Calculated properties

Within PET-MAD-S 1.6 (machine-learned potential), Ge2Mg4N8SiSn (P1) is found to have a volume of 12.0 Å³/atom.

Within DFT-LDA, NiSb2Sn (R3m) is found to have a lattice constant a of 4.175 Å, a lattice constant c of 21.43 Å, a density of 6.483 g/cm³ and a mean distance to the nearest neighbour of 2.520 Å.

GeHf2O8Si (Pm) was studied in DFT (PBEsol), where its formation energy equals -2.86 eV/atom.

Cd6S3Se2Te (Cm) (-1% axial strain in the [100] direction) was studied in HSE06@PBE, where its calculated smallest direct gap equals 1.254 eV.

B1 CNb was studied in SCAN, where its volume equals 11.2 Å³/atom. Experimentally, CNb (Fm-3m) has a volume of 11.16 Å³/atom (diffraction).

AsGaInP (Cm) (-1.5% (001) biaxial strain) was studied in DFT (PBE) (remark: doubtful: the gap is so narrow that the bands may be inverted), where its electron effective mass equals 0.03 m_e.

Within DFT (PBEsol), CrGeMnP (Cm) (-3% axial strain in the [100] direction) (remark: doubtful) is found to have a lattice constant a of 4.912 Å, a lattice constant b of 2.947 Å, a lattice constant c of 6.764 Å, a density of 7.142 g/cm³, a mean distance to the nearest neighbour of 2.312 Å and a shortest distance from Mn to its first shell of neighbours of 2.253 Å.

Within r2SCAN meta-GGA, ilmenite-type NaNbO3 (R-3) is found to have a volume of 12.8 Å³/atom. When it is measured, the volume is 12.83 Å³/atom (diffraction).